trigonal Na2CdSTe [P3m1, trigonal], (11-20)-oriented surface, 9.1 Å thin film; PBEsol; surface formation energy 0.35 J/m^2
BaZnTiSe4 [P4/nbm]; PBEsol; lowest zone-centre optic mode frequency (negative when imaginary) 21.12 cm⁻¹
Ti3MoC4 [C2/m], (010) surface, 7.6 Å film; r²SCAN+D3(BJ); surface formation energy 3.94 J/m^2
rhombohedral CsK2InCl6 [R3, rhombohedral], neutral missing In atom, simulation box of 40 atoms; r2SCAN; total spin moment m_s of the cell 3 μB; largest atomic spin magnetic moment 0.456 μB
Mo3Co3Al2 [R32], Pb substituting for Al, 1 in 8; N12; D(E) averaged from about 0.4 eV below to about 0.4 eV above E_F 0.967 states/eV per atom
Bi2O2Se [C2/c]; r2SCAN; volume 20.2 Å^3/atom; vs measured: Bi2O2Se (I4/mmm): volume 18.49 Å³/atom (diffraction)
Nb6MnRh [Pm-3], neutral Mn-on-Nb antisite, 32-atom cell, from the pure elements; PBEsol (remark: doubtful); formation energy 0.43 eV
Ba2CdSe3 [Pnma], Ga substituting for Cd, 1 in 8; r2SCAN; a-axis length 9.256 Å; b-axis length 4.570 Å; lattice parameter c 17.98 Å; avg. dopant–NN distance (4 neighbors) 2.515 Å; volume change per atom -0.030 %
Ba2SrAl2SnO9 [P-3m1]; MACE-MPA-0 (machine-learned potential); polycrystalline shear modulus in the Voigt-Reuss-Hill approximation 71.98 GPa; VRH-averaged elastic modulus E 184.5 GPa; single-crystal elastic constant C11 243.7 GPa; single-crystal elastic constant C12 96.56 GPa; single-crystal elastic constant C13 86.50 GPa; single-crystal elastic constant C33 240.8 GPa
cubic PdTe2 (palladium ditelluride) [Pa-3, cubic], Bi-for-Te substitution, sublattice concentration 1/16; LDA; computed occupied-unoccupied gap 0.000 eV
trigonal HfTi2C2N [P3m1, trigonal]; PBEsol; lowest zone-centre optic mode frequency (negative when imaginary) 143.7 cm⁻¹
Mn2Ga2Sn [P-3m1]; r2SCAN; D(E) averaged from about 0.2 eV below to about 0.2 eV above E_F 0.553 states/eV per atom; spin polarization near E_F -52.52 %; largest atomic spin magnetic moment 2.631 μB
trigonal Rh2NiIn3 [P-3m1, trigonal], (10-10)-oriented surface, 11.6 Å thin film; PBEsol; D(E) averaged from about 0.2 eV below to about 0.2 eV above E_F 0.556 states/eV per atom
rhombohedral SrMgSc2Au4 [R-3m, rhombohedral], Hf-for-Sc substitution, sublattice concentration 1/8; PBEsol; ΔE_sub 0.74 eV
AlN [Fm-3m]; r2SCAN; a-axis length 4.034 Å; crystallographic density D_x 4.149 g/cm^3; mean nearest-neighbor separation 2.017 Å; average bond length from N to its 6 closest atoms 2.017 Å; vs measured: a = 4.045 Å (powder); AlN (P63mc): density 3.24 g/cm³
Zr2TiCu, (110) thin film, ≈11-Å-thick layer; optB88-vdW; work function 4.06 eV
trigonal ordered Pb2SnS1.5Te1.5 [P3m1, trigonal], Ga-for-Sn substitution (next to 3 S and 3 Te), sublattice concentration 1/6; PET-OMat-S (machine-learned potential); ΔE_sub 0.31 eV
MgLaCuGa [F-43m], In substituting for Mg, 1 in 8; GAM (remark: doubtful: it includes the strain energy of another functional's geometry); ΔE_sub -0.31 eV
orthorhombic Pb6SnS7 [Immm, orthorhombic], neutral missing Pb atom (site 3 of 3), simulation box of 28 atoms; HSE06; computed largest energy gap near the Fermi level 0.776 eV; computed occupied-unoccupied gap 0.776 eV
monoclinic Eu5Pd2 [C2/c, monoclinic], (001)-oriented surface, 3.8 Å thin film; r2SCAN; D(E) averaged from about 0.2 eV below to about 0.2 eV above E_F 0.809 states/eV per atom; spin polarization near E_F 23.58 %; largest atomic spin magnetic moment 7.032 μB
YScIn2N4 [I4/mmm], neutral Y vacancy, 32-atom cell; r2SCAN; total spin moment m_s of the cell 3 μB; largest atomic spin magnetic moment 0.413 μB
triclinic Sr2SbSnAs [P-1, triclinic], neutral missing Sn atom, simulation box of 30 atoms; r2SCAN; average displacement of first-nearest-neighbor atoms away from the defect site -0.871 Å; maximum host-atom displacement 2.550 Å
monoclinic ordered Mg0.5Zn0.5Se [Cm, monoclinic], neutral missing Se atom (site 2 of 8), simulation box of 32 atoms; LDA; computed largest energy gap near the Fermi level 1.490 eV; computed occupied-unoccupied gap 1.490 eV
monoclinic NbFeSe2 [P2_1/c, monoclinic], two-dimensional crystal, 2 ML; r²SCAN+D3(BJ); cleavage energy 0.45 J/m^2
trigonal ordered Cs0.5K0.5ZnAs [P-3m1, trigonal], (11-20)-oriented surface, 10.5 Å thin film; LDA; EA 2.96 eV
rhombohedral Au3Cu [R-3m, rhombohedral], (11-20)-oriented surface, 8.5 Å thin film; WC; D(E) averaged from about 0.2 eV below to about 0.2 eV above E_F 0.311 states/eV per atom
La4GeSb, (001) thin film, ≈9-Å-thick layer with the outermost Sb substituted by Bi, indices in the ordered crystal's lattice basis; r2SCAN; computed E_gap 0.00 eV
orthorhombic Zr4Ti3SnO16 [Pmm2, orthorhombic]; HSE06 (remark: doubtful: the cell and its end members may not have kept one structure); mixing energy relative to ZrTiO4 and ZrSnO4 in the Pmma structure 3.100 meV per atom
tetragonal Ba2AgZn3Sn4 [P-4m2, tetragonal], neutral interstitial Sn, 30-atom simulation cell, with respect to the elemental phases; HSE06 (remark: doubtful: it includes the strain energy of another functional's geometry); formation energy 1.99 eV
orthorhombic VCu3O6 [Cmc2_1, orthorhombic], (100)-oriented surface, 7.9 Å thin film; HSEsol; net magnetization 0.20 μ_B/atom
monoclinic In6P3AsSb2 [Pm, monoclinic], neutral missing P atom (site 3 of 3), 24-atom simulation cell, with respect to the elemental phases; GAM (remark: doubtful: it includes the strain energy of another functional's geometry); formation energy 1.57 eV
cubic CuMn5S8 [F-43m, cubic], neutral interstitial Cu, simulation box of 28 atoms; PBEsol+DMFT; largest local d moment surviving at long times in the paramagnet 3.589 μB; largest instantaneous d-electron local moment 3.768 μB